Task: estimate the DFT-r2SCAN result for LiCaLaIr3 [R3m].
Answer: mass density 11.53 g/cc, energy relative to the most stable decomposition products 48 meV atom⁻¹, E_coh 5.34 eV per atom and electronic density of states at the Fermi level N(E_F) 0.73 per eV per atom

Q: What does r2SCAN+rVV10 with independent particles and HSE06's gap, where absorption reaches 1 per μm give for rubidium trichlorostannate (RbSnCl3) [Cmcm] (remark: by direct transitions alone, 0.27 eV above the indirect gap)?
A: The threshold energy hν for an absorption coefficient of 1 per micron is 3.36 eV.

Task: estimate the DFT-r2SCAN result for SrP3 [C2/m].
Answer: mass density 3.36 g/cc and electronic density of states at the Fermi level N(E_F) 0.01 per eV per atom

Task: estimate the DFT-r2SCAN result for Hf2AlGe2 [P-3m1].
Answer: formation energy from the elements -0.17 eV per atom

Task: estimate the r2SCAN+D4 result for Ta2O4(TeO3) [C2].
Answer: formation energy from the elements -2.47 eV per atom

Task: estimate the r2SCAN+rVV10 result for RuPb2H6 [Fm-3m].
Answer: formation energy from the elements 0.09 eV per atom

Task: estimate the r2SCAN, for the best-conducting or the mean polarisation result for Ca2Pd [Pnma].
Answer: lowest plasmon resonance energy (max-conductivity or avg. polarization) 9.16 eV

Q: What does DFT-r2SCAN give for Na2BaSnS4 [I-42d] (temperature: 300)?
A: The 4ph scattering rate Γ_4ph normalised by the total rate for heat-carrying modes at room temperature (BTE with r2SCAN force constants) is 12 % and the phonon MFP at 50% of cumulative κ_L at room temperature from the Boltzmann transport equation with r2SCAN is 13.1 nm.

Task: estimate the DFT-r2SCAN result for Ruddlesden–Popper Sr3Ti2O7.
Answer: total (electronic + ionic) dielectric constant 132.9
As measured, Sr3Ti2O7 (I4/mmm) has a static permittivity of 57.9 (Ruddlesden-Popper n=2, ceramic, 300 K, dielectric measurement).

Q: What does r2SCAN+rVV10 with independent particles and r2SCAN+rVV10's gap give for demicheleite-(Br) (BiSBr) [Pnma]?
A: The ε_∞ (IPA) is 8.49 and the spread in the absorption edge across light polarizations is 0.29 eV.

Task: estimate the DFT-r2SCAN result for HgCd3Te4 [I-42m].
Answer: average volume per atom 33.0 Å^3/atom

Task: estimate the DFT-PBEsol result for KSr2Cu [P-3m1].
Answer: ρ(300 K) for 8 nm × 8 nm wire 31.1 uOhm cm